DFT results

- Au (Fm-3m): DFT-r2SCAN elastic constant C44 25.75 GPa; vs observed: C44 = 42 GPa (cubic, single crystal, 296.5 K)
- In6GaN7 (R3m): SevenNet-0 (machine-learned potential) elastic constant C44 44.06 GPa, ν_VRH 0.312, Vickers hardness predicted by an empirical model 7.649 GPa, isotropic aggregate VP 5.322 km s⁻¹, transverse wave speed cT in a polycrystalline solid 2.784 km s⁻¹, elastic-constant Debye temperature TD 371.5 K
- NaAgTaNbO6 (R3): MACE-MPA-0 (machine-learned potential) elastic constant C44 16.58 GPa, ν_VRH 0.334, isotropic aggregate VP 4.387 km s⁻¹, transverse wave speed cT in a polycrystalline solid 2.191 km s⁻¹, elastic-constant Debye temperature TD 305.0 K
- ScAlSb2 (P3m1): PET-OMat-S (machine-learned potential) elastic constant C44 5.13 GPa, ν_VRH 0.399, isotropic aggregate VP 3.720 km s⁻¹, transverse wave speed cT in a polycrystalline solid 1.526 km s⁻¹, elastic-constant Debye temperature TD 160.1 K
- TiN (Fm-3m), on the lattice of ZrN: DFT (LDA) elastic constant C44 130.8 GPa, ν_VRH 0.126, isotropic aggregate VP 6.938 km s⁻¹, transverse wave speed cT in a polycrystalline solid 4.540 km s⁻¹, elastic-constant Debye temperature TD 653.8 K; vs observed: unstrained TiN (B1, Fm-3m): Debye temperature = 636 K (calorimetric, computed per mole of metal atoms, not per mole of all atoms, low-temperature specific heat); unstrained TiN (cubic, Fm-3m): Poisson's ratio = 0.19
- MnRh (Pm-3m): DFT (LDA) elastic constant C44 132.8 GPa, largest local spin magnetic moment μ_spin 3.235 μ_B, ν_VRH 0.311, isotropic aggregate VP 5.992 km s⁻¹, transverse wave speed cT in a polycrystalline solid 3.141 km s⁻¹, elastic-constant Debye temperature TD 445.2 K; vs observed: MnRh (tetragonal CuAu (L1_0) type, P4/mmm): ordered moment = 2.3 μB (for Mn, 77 K, neutron diffraction)
- CuFe (R-3m): MACE-MPA-0 (machine-learned potential) elastic constant C44 45.22 GPa, ν_VRH 0.341, isotropic aggregate VP 4.963 km s⁻¹, transverse wave speed cT in a polycrystalline solid 2.439 km s⁻¹, elastic-constant Debye temperature TD 356.7 K
- HfNbN2 (P-6m2): PET-OMAD-S (machine-learned potential) elastic constant C44 127.3 GPa, ν_VRH 0.277, isotropic aggregate VP 6.271 km s⁻¹, transverse wave speed cT in a polycrystalline solid 3.485 km s⁻¹, elastic-constant Debye temperature TD 521.5 K
- ilmenite-type MgSnO3: PET-MAD-S 1.6+D3(BJ) (machine-learned potential) elastic constant C44 82.19 GPa, ν_VRH 0.269, isotropic aggregate VP 7.042 km s⁻¹, transverse wave speed cT in a polycrystalline solid 3.959 km s⁻¹, elastic-constant Debye temperature TD 586.5 K
- AlP (P63mc), on the lattice of AlAs: MACE-MPA-0 (machine-learned potential) elastic constant C44 37.77 GPa
- FeCo3Se8 (R-3): PET-OMat-S (machine-learned potential) elastic constant C44 76.55 GPa, ν_VRH 0.239, isotropic aggregate VP 5.285 km s⁻¹, transverse wave speed cT in a polycrystalline solid 3.094 km s⁻¹, elastic-constant Debye temperature TD 400.8 K
- YInN2 (P4/mmm): MACE-MPA-0 (machine-learned potential) elastic constant C44 85.98 GPa, ν_VRH 0.244, isotropic aggregate VP 6.272 km s⁻¹, transverse wave speed cT in a polycrystalline solid 3.649 km s⁻¹, elastic-constant Debye temperature TD 500.1 K
- Ga2AlP2Sb (P3m1), on the lattice of Ga2AlAs2Sb: DFT-PBE elastic constant C44 32.44 GPa, ν_VRH 0.181, isotropic aggregate VP 4.856 km s⁻¹, transverse wave speed cT in a polycrystalline solid 3.029 km s⁻¹, elastic-constant Debye temperature TD 336.4 K
- Ga2PAs (P3m1): SevenNet-0 (machine-learned potential) elastic constant C44 26.45 GPa, ν_VRH 0.310, Vickers hardness predicted by an empirical model 4.351 GPa, isotropic aggregate VP 4.781 km s⁻¹, transverse wave speed cT in a polycrystalline solid 2.507 km s⁻¹, elastic-constant Debye temperature TD 296.9 K
- ZrMoN2 (P-6m2): PET-MAD-S 1.6 (machine-learned potential) elastic constant C44 142.3 GPa, ν_VRH 0.254, isotropic aggregate VP 7.312 km s⁻¹, transverse wave speed cT in a polycrystalline solid 4.197 km s⁻¹, elastic-constant Debye temperature TD 627.1 K
- Mg2GeSiO6 (R3): rigid-ion Morse (force field) elastic constant C44 63.82 GPa, ν_VRH 0.302, isotropic aggregate VP 8.563 km s⁻¹, transverse wave speed cT in a polycrystalline solid 4.559 km s⁻¹, elastic-constant Debye temperature TD 714.0 K
- In4NSb3 (P-4m2): PET-MAD-S 1.6 (machine-learned potential) elastic constant C44 28.49 GPa, ν_VRH 0.327, Vickers hardness predicted by an empirical model 3.271 GPa, isotropic aggregate VP 3.737 km s⁻¹, transverse wave speed cT in a polycrystalline solid 1.896 km s⁻¹, elastic-constant Debye temperature TD 206.2 K
- Sn3PtS8 (R-3m): PET-MAD-S 1.6 (machine-learned potential) elastic constant C44 27.59 GPa, ν_VRH 0.243, isotropic aggregate VP 4.207 km s⁻¹, transverse wave speed cT in a polycrystalline solid 2.452 km s⁻¹, elastic-constant Debye temperature TD 284.8 K
- ScCu2InO4 (P312): SevenNet-0 (machine-learned potential) elastic constant C44 13.04 GPa, ν_VRH 0.386, isotropic aggregate VP 5.675 km s⁻¹, transverse wave speed cT in a polycrystalline solid 2.450 km s⁻¹, elastic-constant Debye temperature TD 344.6 K
- Ca4BiAs (I4mm): PBE+D3 elastic constant C44 24.61 GPa, ν_VRH 0.190, isotropic aggregate VP 4.194 km s⁻¹, transverse wave speed cT in a polycrystalline solid 2.596 km s⁻¹, elastic-constant Debye temperature TD 274.2 K
- Rh (Fm-3m): DFT-PBEsol elastic constant C44 215.4 GPa; vs observed: C44 = 184 GPa (single crystal)
- In2AsSb (P-4m2): PET-OMAD-S (machine-learned potential) elastic constant C44 28.37 GPa, ν_VRH 0.295, Vickers hardness predicted by an empirical model 3.250 GPa, isotropic aggregate VP 3.619 km s⁻¹, transverse wave speed cT in a polycrystalline solid 1.953 km s⁻¹, elastic-constant Debye temperature TD 205.8 K
- B4PN3 (P-43m): DFT-PBEsol elastic constant C44 308.1 GPa, ν_VRH 0.147, Vickers hardness predicted by an empirical model 40.38 GPa, isotropic aggregate VP 13.96 km s⁻¹, transverse wave speed cT in a polycrystalline solid 8.978 km s⁻¹, elastic-constant Debye temperature TD 1515 K
- B2 NiAl: AM05 elastic constant C44 137.8 GPa, ν_VRH 0.301, isotropic aggregate VP 6.865 km s⁻¹, transverse wave speed cT in a polycrystalline solid 3.662 km s⁻¹, elastic-constant Debye temperature TD 535.7 K; vs observed: C44 = 116.8 GPa (single crystal), Poisson's ratio = 0.31 (single crystal, aggregate average of measured single-crystal constants)